Formula  Space group  Functional  Atomic volume [Å3/atom]  expt.
tetragonal SnAu5Ca2  I4mm, No. 107  r2SCAN meta-GGA  23  -
Dy3Si3O10F  P21/c  r2SCAN meta-GGA  12  volume 12.44 Å³/atom (diffraction)
rhombohedral SnIn6  R-3, No. 148  r2SCAN meta-GGA  27  -
triclinic C14H22N2NiO4S4  P-1, No. 2  r2SCAN+rVV10  10  volume 10.13 Å³/atom (100 K, diffraction)
orthorhombic Y2Te  Pnma, No. 62  r2SCAN+rVV10  29  -
orthorhombic AgPd2Mg5  Pbam, No. 55  r2SCAN meta-GGA  18  -
alpha-LaSc3B4O12  -  r2SCAN meta-GGA  11  volume 11.04 Å³/atom (diffraction)
trigonal InYSe3  P3m1, No. 156  r2SCAN+rVV10  29  -
rhombohedral HfSc3Li3Se8  R-3m, No. 166  r2SCAN meta-GGA  22  -
ScFeSi2  Pbam  r2SCAN meta-GGA  14  -
monoclinic ScTm2Na3O6  C2/m, No. 12  r2SCAN meta-GGA  13  -
Cu3Se2Cl2  P2/m  r2SCAN meta-GGA  20  -